Computed values

WO3 [P4/nmm] by DFT-PBEsol => calculated smallest direct gap 0.511 eV [experiment: WO3 (P21/c): smallest direct gap = 3.5 eV (direct optical gap, photoelectrochemical)]
ZrPtSi [P4_222, #93], ε_[100] = +0.5%, uniaxial by PET-OMAD-S (machine-learned potential) => volume 18.9 Å3/atom [experiment: unstrained ZrPtSi (Pnma): volume = 16.17 Å³/atom (295 K, diffraction)]